Calculated properties

formula & space group & case & theory & remark & result & experimental value \\
\hline
Al2Cu2PtRhTi2 & P-4m2 & neutral Rh-on-Al antisite defect (RhAl), 32-site supercell & HSE03 & - & density of electronic states g(E) within roughly 0.4 eV on either side of the Fermi level 0.505 states/eV per atom & - \\
pyrite-type GeN2 & Pa-3 & O atom occupying a N lattice site (ON), substituted fraction x = 1/16 & DSH & - & calculated maximum gap around the Fermi energy 2.596 eV; calculated electronic gap between occupied and empty levels 2.596 eV; cell spin magnetic moment 1 Bohr magnetons; largest on-site spin moment 0.597 Bohr magnetons & - \\
N4Nb2TaV & P3m1 & - & DFT-PBEsol & - & calculated band-gap energy 0.00 eV & - \\
Bi2Ga2Sn(101) slab & I4/mmm & film thickness 3.7 Å & PBEsol+D3 & doubtful: it includes the strain energy of another functional's geometry & surface energy γ 0.73 J/m2 & - \\
MoS3SeW & Imm2 & neutral Mo vacancy (VMo) (site 2 of 2), 24-site supercell & DFT-PBEsol & - & cell spin magnetic moment 0.000 Bohr magnetons; largest on-site spin moment 0.000 Bohr magnetons & - \\
In2AlAs3 & C2221 & Ge substituting for As (next to 2 Al and 2 In), 1 in 12 & hybrid DFT (HSE06) & - & substitutional energy 1.96 eV & - \\
Ca2Pd3Sb(10-10) slab & P63/mmc & film thickness 9.7 Å & DFT (r2SCAN) & - & electron work function 2.89 eV & - \\
CaTi2O4-type Cr2FeO4 & - & neutral Cr-on-Fe antisite defect (CrFe), pure-element reservoirs, 42-atom supercell & DFT (r2SCAN) & doubtful & defect formation enthalpy ΔH_f -1.01 eV & - \\
RhTa4V3 & P4/mmm & - & mBEEF & - & density of electronic states g(E) within roughly 0.4 eV on either side of the Fermi level 1.083 states/eV per atom & - \\
Cs2AsF5 & I4mm & (100) surface, 16.5 Å film & DFT (r2SCAN) & - & VBM depth below vacuum 6.35 eV & - \\
K2SbSe4Y & P2/m & - & DFT (r2SCAN) & - & lattice constant a 7.326 angstrom; b lattice parameter 4.199 angstrom; unit cell dimension c 7.978 angstrom & - \\
Pd5Se4 & P21/c & - & DFT (r2SCAN) & - & heat of formation -0.33 eV/atom & - \\
CuMn3S8Sn2 & R3m & neutral Mn-on-Sn antisite defect (MnSn) (6-fold site), 28-site supercell & PBEsol+DMFT & - & largest long-lived d-shell local moment in the paramagnetic state 2.014 Bohr magnetons; largest instantaneous d-shell magnetic moment 2.568 Bohr magnetons & - \\
H2Ta(111) slab & Fm-3m & film thickness 15.6 Å & DFT (LDA) & - & surface energy γ 1.38 J/m2 & - \\
Al2CrCu & P4/mmm & neutral Cr vacancy (VCr), 32-site supercell & optB88-vdW & - & density of electronic states g(E) within roughly 0.4 eV on either side of the Fermi level 0.545 states/eV per atom; spin polarisation near the Fermi level -4.39 %; cell spin magnetic moment 9.573 Bohr magnetons; largest on-site spin moment 1.871 Bohr magnetons & - \\
MgMoN2 & P63/mmc & Pt substituting for Mg, 1 in 8 & optB88-vdW & doubtful: it includes the strain energy of another functional's geometry & substitutional energy 6.15 eV & - \\
famatinite-type AsCu3Se4 & - & - & DFT (r2SCAN) & - & lattice constant a 5.565 angstrom; unit cell dimension c 11.06 angstrom & a = 5.57, c = 10.957 Å (298 K) \\
beta-Mn2O7V2 & C2/m & - & DFT (r2SCAN) & - & largest on-site spin moment 4.162 Bohr magnetons & Mn2O7V2 (alpha, triclinic, P-1): ordered moment 5.19 μB (single crystal, for Mn, 4 K, single-crystal neutron diffraction refinement) \\
Ag2AlBS4 & C2 & - & EV93 & - & strong-absorption onset (α = 10 μm⁻¹) 3.400 eV; R at 589 nm 21.15 %; index of refraction at 589 nm 2.703; extinction coefficient at 589 nm 0.000; index of refraction at 193 nm 2.394; extinction coefficient at 193 nm 1.592 & - \\
SrCa2Pd2 & P4/mbm & (100) surface, 7.9 Å film & MACE-MPA-0 (machine-learned potential) & - & surface energy γ 0.44 J/m2 & - \\
NbS5TeW2 & Cm & As atom occupying a S lattice site (AsS) (site 2 of 5), 20% As substitution & HSEsol & - & density of electronic states g(E) within roughly 0.4 eV on either side of the Fermi level 0.348 states/eV per atom & - \\
ω-Ti & - & Sc on a lattice site (ScTi) (14-fold site), substituted fraction x = 1/36 & DFT (r2SCAN) & - & density of electronic states g(E) within roughly 0.4 eV on either side of the Fermi level 0.994 states/eV per atom & - \\
α-cristobalite AlO4P & - & Pb atom occupying an Al lattice site (PbAl), substituted fraction x = 1/4 & HSE06@PBE & - & calculated maximum gap around the Fermi energy 4.521 eV; calculated electronic gap between occupied and empty levels 1.374 eV; cell spin magnetic moment 1 Bohr magnetons; largest on-site spin moment 0.188 Bohr magnetons & undoped AlO4P (phase not stated): optical gap 8.1 eV \\
Ru3Ta(0001) slab & R-3m & film thickness 21.9 Å & hybrid DFT (HSE06) & - & electron work function 4.54 eV & - \\